DFT results

1. rock salt SrS, +1.5% biaxial (001) strain at constant perpendicular cell length: PBEsol (remark: doubtful) conduction-band effective mass 0.41 m_e
2. LaIn$_3$ (space group Pm$\bar{3}$m): rev-vdW-DF2 lowest optical phonon frequency at Γ (imaginary shown as negative) 70.98 cm^-1
3. L12 AuCu3 (space group Pm-3m): r2SCAN DOS near E$_F$ (about ±0.2 eV) 0.277 states/eV per atom
4. perovskite KMgF$_3$ (space group Pm$\bar{3}$m): vdW-DF-cx (remark: without LO-TO splitting) top zone-centre optical mode 446 cm^-1; vs observed: highest zone-centre phonon = 456.7 cm⁻¹ (single crystal, infrared reflectivity at room temperature)
5. D022 TaAl3 (space group I4/mmm): SevenNet-l3i5 (machine-learned potential) ΔH$_f$ -0.35 eV atom⁻¹; vs observed: formation enthalpy = -95.3 kJ/mol, or -0.247 eV/atom (298 K, Knudsen effusion mass spectrometry)
6. TaCu$_2$Ga (space group Fm$\bar{3}$m): LDA compression modulus 192 GPa
7. CaPb3 (space group Pm-3m): PBEsol (remark: without LO-TO splitting) top zone-centre optical mode 154 cm^-1
8. wurtzite GaN (space group P6$_3$mc), ε$_{biax}$ = -2% in the (0001) plane: HSE06@PBE calculated smallest direct gap 3.304 eV; vs observed: unstrained GaN (wurtzite, P63mc): band gap = 3.51 eV (2 K)
9. face-centered cubic Pd: vdW-DF2 second-order elastic constant C$_{44}$ 40.86 GPa, VRH Poisson's ratio 0.402, longitudinal wave velocity of the polycrystalline aggregate 3.648 km s⁻¹, isotropic aggregate V$_S$ 1.476 km s⁻¹, Debye characteristic temperature from elastic data 192.5 K; vs observed: C44 = 71.6 GPa (single crystal, 298 K), Poisson's ratio = 0.39 (fcc, 298 K, annealed), longitudinal speed of sound = 4.68 km/s (polycrystal), transverse speed of sound = 1900 m/s (fcc), Debye temperature = 274 K (bulk value)
10. epsilon-HfH$_2$: PBEsol unit cell dimension a 3.466 Å, c-axis lattice parameter 4.232 Å, mass density 11.79 g/cc, mean nearest-neighbour (NN) spacing 2.030 Å, minimum first-shell coordination distance d$_{min}$ of H 2.030 Å, longest center-to-vertex distance in the H coordination polyhedron 2.116 Å; vs observed: a = 3.478, c = 4.361 Å (diffraction), density = 11.4 g/cm³
11. wurtzite ZnO (space group P6$_3$mc), +2.25% axial strain along [0001] at fixed cross-section: Tersoff (force field) (remark: without LO-TO splitting) top zone-centre optical mode 643 cm^-1; vs observed: ZnO (P63mc): highest zone-centre phonon = 552 cm⁻¹ (the silent B1 mode, at 10 K, by inelastic neutron scattering, on a single crystal)
12. NbMo (space group Pm$\bar{3}$m): PBEsol atomic volume 16.3 Å3/atom
13. GeSi$_3$ (space group P$\bar{4}$m2), ε$_{biax}$ = +2.4% in the (110) plane: r2SCAN unit cell dimension a 3.898 Å, c-axis lattice parameter 5.618 Å, mass density 3.055 g/cc, mean nearest-neighbour (NN) spacing 2.394 Å, minimum first-shell coordination distance d$_{min}$ of Ge 2.419 Å, longest center-to-vertex distance in the Ge coordination polyhedron 2.419 Å
14. L12 ScIn$_3$: PBEsol (remark: doubtful) Fermi-surface average of v$_F$ 6.409 10⁵ m/s
15. AgAl (space group I41/amd): PBEsol mass density 6.893 g/cc, mean nearest-neighbour (NN) spacing 2.815 Å, unit cell dimension a 3.981 Å, c-axis lattice parameter 8.201 Å, mean distance between the silver site and the 12 closest atoms 2.843 Å
16. GaAlN$_2$ (space group P3m1), ε$_{biax}$ = +3% in the (0001) plane: PET-OMAD-S (machine-learned potential) isotropic average of the lattice thermal conductivity tensor at 300 K 115.8 W/(m K), in-plane (⊥ c) lattice thermal conductivity at 300 K 131.4 W/(m K), κ$_L$ along the c axis at 300 K 84.79 W/(m K), mean κ$_{lat}$ of the monoisotopic crystal at T = 300 K 120.9 W/(m K)